DFT results

| compound | symmetry | case | expt. | theory | result |
|---|---|---|---|---|---|
| SrAu2P4 | Fddd | - | - | r2SCAN | shear modulus 15 GPa; Young's modulus 40 GPa |
| NaTl | Fd-3m | - | - | r2SCAN | shear modulus 9 GPa; Young's modulus 25 GPa |
| RbYP2O7 | P21/c | - | - | DD-r2SCANH with spin-orbit coupling | excess of the least direct gap over the band gap by DD-r2SCANH 0.06 eV |
| (20-1)-oriented Fe11O12 surface | P-1 | - | - | r2SCAN+U | ionization energy 4.07 eV |
| (11-1)-oriented Ba3MoO6 surface | P2_1/c | - | - | r2SCAN | surface energy 0.62 J/m2 |
| ScInS3 | I4_1/amd | - | - | r2SCAN | net magnetic moment 0.00 μB/atom |
| Mg2HgTe3 | Cmc2_1 | - | - | r2SCAN | shear modulus 13 GPa; Young's modulus 35 GPa |
| Nb4W5 | I4/mmm | - | - | r2SCAN | calculated band gap 0.00 eV |
| alpha-MgAgSb | - | - | - | r2SCAN | formation energy -0.26 eV/atom |
| (NSeS)(NS2)7(AsF6)8 | Cm | - | - | rev-vdW-DF2 | volume 16.0 Å³/atom |
| Cu2ZnIn2S5 | I-42d | (110) surface | - | r2SCAN+rVV10 | ionization energy 5.28 eV |
| CuBe2GaSe4 | I-4 | - | - | r2SCAN+rVV10 | bulk modulus 78 GPa |
| Be2Sn2As3P | C2 | (11-1) surface | - | band alignment in G0W0 (on r2SCAN's bands) | ionisation energy by G0W0 5.79 eV; electron affinity by G0W0 at the most stable face 4.25 eV |
| Sc2Fe3Si | P63/mmc | (10-10) surface | - | r2SCAN | surface energy 2.04 J/m2 |
| GaHf3N2 | P6_3/mmc | - | - | r2SCANh | volume 14.1 Å³/atom |
| calcite-type InBO3 | - | - | - | the study of doping limits (r2SCAN, against HSE06's band edges) | n-type doping limit below the conduction-band bottom -0.68 eV |
| TiFe | Pm-3m | sodium dissolved at low concentration | - | r2SCAN | heat of solution of Na on Ti's site 3.83 eV; heat of solution of Na on Ti's site at saturation 3.83 eV; change of volume by one atom of Na on Ti's site 2.0 Å³; binding energy of Na on Ti's site with a vacancy 0.09 eV |
| C2H2N6 | P2_1/c | - | volume 9.93 Å³/atom (298 K, diffraction) | r2SCAN+rVV10 | volume 9.3 Å³/atom |
| Pd3CuGa | Cmcm | - | - | r2SCAN | density 10.79 g/cm³; energy above competing phases 6 meV/atom; cohesive energy 4.25 eV/atom; states at Fermi level 0.27 per eV per atom |
| Hf6CN2 | P-31m | - | - | r2SCAN | bulk modulus 169 GPa |
| Li24TaNb7O32 | R3m | - | - | HSE06 | net magnetic moment 0.00 μB/atom |
| Cr3Ge | Pm-3n | - | - | r2SCAN | net magnetic moment 0.00 μB/atom |
| Ag2CuPO4 | P1 | - | - | HSE06 | calculated band gap 1.72 eV |
| CsYZnTe3 | Cmcm | - | density 5.229 g/cm³ (orthorhombic, 153 K, X-ray density) | r2SCAN | density 5.02 g/cm³; energy above competing phases -22 meV/atom; cohesive energy 3.50 eV/atom |